The (11-20) surface of Na3LiS4 (space group P-6m2) (4.3 Å film) was studied in PET-OMAD-S (machine-learned potential), where its specific surface energy equals 0.36 J/m2.
Within PBEsol, the (110) surface of B2 NiAl (space group Pm-3m) (14.2 Å film) is found to have an average distance from each atom to its closest neighbor of 2.450 angstrom, a slab thickness between the outermost nuclei of 12.30 angstrom and a shortest interatomic contact of 2.390 angstrom.
Within r2SCAN, a barium-for-yttrium substitution (Ba(Y)) in rhombohedral Al2 La1 O6 Y1 (space group R32, No. 155) (1 in 4) is found to have a lattice parameter a of 5.345 angstrom, a unit-cell edge length c of 12.98 angstrom, a doped-site bond distance d_avg, averaged over the 3 nearest neighbours of 2.579 angstrom and a relative change in volume per atom of 1.718 %.
Within PET-OMat-S (machine-learned potential), tetragonal Al2 Co1 Rh1 (space group P4/mmm, No. 123) (remark: without LO-TO splitting) is found to have a highest optical phonon frequency at Γ of 403 1/cm.
the rhombohedral Pb1 S2 Zn1(112̄0) surface (space group R3m, No. 160) (3.9 Å film) was studied in HSE06@PBE, where its computed minimum direct band gap equals 2.884 eV.
SiO2 (space group Cc) was studied in HSE06@PBE, where its computed minimum direct band gap equals 7.532 eV. When SiO2 (P42/mnm) is measured, the optical gap is 8.75 eV (single crystal, 290 K, optical absorption threshold).
Within PBEsol, the orthorhombic F3 Mg1 Na1(100) surface (space group Pnma, No. 62) (11.0 Å film) is found to have a specific surface energy of 0.70 J/m2.
An atomically thin sheet of rhombohedral Sb2 Se1 Te2 (space group R3m, No. 160) (3 layers) was studied in r2SCAN+D4 (remark: doubtful), where its IP equals 5.17 eV.